First-principles data

As measured, SnSe (Pnma) has a band gap of 0.85 eV (300 K, infrared absorption edge). At the r2SCAN+rVV10 level, beta-SnSe [Cmcm] shows a calculated energy band gap of 0.29 eV. At the r2SCAN with HSE06 band edges level, Er on Sr's site in SrGeO3 [P-1] (site 2i at 0.42 0.85 0.34, in the growth that favours it most) shows a defect formation energy ΔHD,q (q = +1, EF = EV) of -2.94 eV and a defect formation energy ΔHD,q (q = -1, EF = EV) of 5.80 eV.